First-principles data

According to a test of r²SCAN+U+rVV10's magnetic order (no splitting calculated), molybdenum oxide tribromide (#102) has an average altermagnetic spin splitting (HSE06) of 0.000 eV.

According to r2SCAN meta-GGA, FeInO₃ (#12) has a magnetization M of 0.0 μB/atom.

At the r2SCAN meta-GGA level, CoNiSi (#62) shows a mass per unit volume of 7.58 g/cm^3, a formation energy ΔE_cp relative to the most competing phases of 6 meV per atom, a cohesive energy of the solid of 5.10 eV/atom and a density of states at the Fermi energy of 0.53 per eV per atom.

According to r2SCAN meta-GGA, Ti₃CrCo₄GeSi₃ (#6) has a mass per unit volume of 6.34 g/cm^3, a formation energy ΔE_cp relative to the most competing phases of 14 meV per atom, a cohesive energy of the solid of 5.14 eV/atom and a density of states at the Fermi energy of 0.41 per eV per atom.

At the r2SCAN meta-GGA level, Ag₂ScRuO₅ (#12) shows a cell volume per atom of 13 A^3/atom.

In experiments on AsS (P21/c), the volume is 25.10 Å³/atom (293 K, diffraction). According to r²SCAN+rVV10, arsenic(II) sulfide (#12) has a cell volume per atom of 24 A^3/atom.

According to r2SCAN meta-GGA, Li2TiF6 (P42/mnm) has a shear elastic modulus of 33 GPa and a Young's modulus of elasticity of 83 GPa.

According to HSE06 hybrid DFT, SrSnTa₂O₇ (#46) has a calculated E_g^dir of 1.62 eV, a mass per unit volume of 7.53 g/cm^3 and a formation energy ΔE_cp relative to the most competing phases of 122 meV per atom.

At the r²SCAN+rVV10 level, Si3BP5 (P1) shows an enthalpy of formation of -0.1 eV/atom.

At the r2SCAN meta-GGA level, GdScV₂Ge₂ (#107) (remark: the magnetic order is undecided) shows a magnetization M of 1.2 μB/atom.

At the r2SCAN meta-GGA level, Ti₂BC (#12) shows an enthalpy of formation of -1.0 eV/atom.

At the r²SCAN+rVV10 level, IrSb₂O₅ (#7) shows an enthalpy of formation of -1.3 eV/atom.

According to r²SCAN+rVV10, CsZr₃F₁₃ (#166) has a mass per unit volume of 4.13 g/cm^3, a formation energy ΔE_cp relative to the most competing phases of 39 meV per atom and a cohesive energy of the solid of 5.75 eV/atom.

At the r2SCAN meta-GGA level, Be₂B₂O₅ (#4) shows a cell volume per atom of 7 A^3/atom.

At the B3LYP level, MgTa₂N₄ (#9) shows a calculated E_gap of 3.0 eV.

At the r²SCAN+rVV10 level, TaFe₂As₃ (#31) shows a cell volume per atom of 15 A^3/atom.

According to r2SCAN meta-GGA, YAg₃PdO₄ (#2) has an enthalpy of formation of -1.2 eV/atom.

According to r²SCAN+rVV10, ilmenite-type CaPbO3 (R-3) has a calculated E_gap of 2.0 eV.

At the r2SCAN meta-GGA level, BaFe₄As₄ (#123) (no spin) shows an enthalpy of formation of -0.1 eV/atom.

According to r2SCAN meta-GGA, silver(I) selenate (#227) has a magnetization M of 0.0 μB/atom.

According to r²SCAN+rVV10, ZrNbMoS₅ (#8) has an enthalpy of formation of -1.4 eV/atom.

According to HSE06 hybrid DFT, AgZn₂InTe₄ (#82) has a calculated E_g^dir of 1.34 eV.

At the r2SCAN meta-GGA level, Cd3IrO6 (R-3) shows a magnetization M of 0.0 μB/atom.

At the r2SCAN meta-GGA level, Cr3W2O15 (I-4) shows a mass per unit volume of 3.48 g/cm^3, a formation energy ΔE_cp relative to the most competing phases of 59 meV per atom and a cohesive energy of the solid of 5.32 eV/atom.

At the r²SCAN+U level, Ba11Fe6O8(AsO3)2(AsO4)6 (R-3m) shows a bulk modulus K of 65 GPa.

According to r2SCAN meta-GGA, WFe₆Si (#123) has a shear elastic modulus of 95 GPa and a Young's modulus of elasticity of 242 GPa.

According to HSE06 hybrid DFT, ilmenite-type CuVO₃ (#148) has a calculated E_gap of 1.4 eV.

At the r2SCAN meta-GGA level, MnAl2VSe5 (Pm) shows a mass per unit volume of 4.43 g/cm^3, a formation energy ΔE_cp relative to the most competing phases of 27 meV per atom and a cohesive energy of the solid of 4.08 eV/atom.

At the r²SCAN+rVV10 level, RhOSe (#2) (remark: the magnetic order is undecided) shows a magnetization M of 0.0 μB/atom.

According to r2SCAN meta-GGA, MgCdZnO₃ (#129) has a mass per unit volume of 6.34 g/cm^3, a formation energy ΔE_cp relative to the most competing phases of 135 meV per atom and a cohesive energy of the solid of 3.95 eV/atom.

According to r2SCAN meta-GGA, MnInAs (P4/nmm) has a mass per unit volume of 5.67 g/cm^3, a cohesive energy of the solid of 3.04 eV/atom and a density of states at the Fermi energy of 0.16 per eV per atom.

At the r²SCAN+U+rVV10 level, AlTiS3 (I41/amd) shows a cell volume per atom of 20 A^3/atom.